Simulation summary

ordered Bi2Se0.5S0.5Te2 (No. 12), C2/m ordered phase, 67% dissimilar pairs by PET-MAD-S 1.6+D3(BJ) (machine-learned potential) -> volume 32.4 Å³/atom
La3AsS3 (No. 11), +1.6% uniaxial deformation along [001] by HSE06 -> theoretical smallest direct gap 0.845 eV, energy relative to the unstrained cell 1.712 meV/atom, uniaxial stress, positive in tension 1.174 GPa
InGa3Sb3As (R3m), -3% uniaxial strain along [11-20] by HSE06 -> theoretical band gap 0.45 eV
potassium lanthanum sulfide (No. 166) by PBEsol+D3 -> volume 27.9 Å³/atom [measured: volume = 28.79 Å³/atom (300 K, diffraction)]
Pt3Ag7 (No. 12), biaxial ε_∥ = +1.5%, (001) plane by r2SCAN -> volume 16.7 Å³/atom
Ti2NbMo5 (No. 131) by PBEsol -> density of states within about 0.4 eV of the Fermi level 0.945 states/eV per atom, energy relative to the I4/mmm order -1.152 meV/atom
WIrO4 (No. 65), biaxial ε_∥ = -0.5%, (100) plane by PET-OMAD-S (machine-learned potential) -> volume 10.9 Å³/atom
Ge4SSe2Te (P2/m), at 1.5 GPa by HSE03 -> theoretical band gap 0.00 eV